CdHg₄S₅ (space group I4̄m2) was studied in r2SCAN+D4 (remark: doubtful: the gap is so narrow that the bands may be crossed or inverted), where its calculated energy band gap equals 0.11 eV.

Within GW (G₀W₀@PBE), ScGe₂SbTe₅ (space group P3m1) ((0001) in-plane biaxial strain of +2.4%, no out-of-plane cell relaxation) is found to have a calculated lowest direct bandgap of 0.697 eV.

Within DFT-LDA, CdZnSe₂ (space group R3m) (+1% isotropic strain within the (0001) plane) is found to have a unit-cell edge length a of 4.130 Å, a unit-cell edge length c of 20.09 Å, a density ρ of 5.637 g/cm³, an average nearest-neighbor distance of 2.472 Å, a minimum first-shell distance around Cd of 2.580 Å and a maximum distance from Cd to its first-shell neighbors of 2.602 Å.

Rb₂AgMnF₆ (space group Fm3̄m) was studied in GGA-PBEsol, where its volume per atom equals 15.7 Å3/atom.

Within GGA-PBEsol, Cd₃ZnTe₄ (space group Cmmm) is found to have a volume per atom of 26.2 Å3/atom.

Fe₅Co₄Ni (space group P4/mmm) (+1% isotropic strain within the (001) plane) was studied in GGA-PBEsol, where its magnetic moment equals 2.12 μB per atom. Experimentally, unstrained Fe5Co4Ni (alloy, Im-3m) has a saturation moment per atom of 2.126 μB (300 K, VSM saturation at room temperature).

A 2D sheet of SnI₂ (at the lattice parameters of PbI₂) was studied in DFT-LDA, where its ionization potential equals 6.36 eV.

Within r²SCAN, RuWN2 (space group R-3m) is found to have a volume per atom of 10.0 Å3/atom.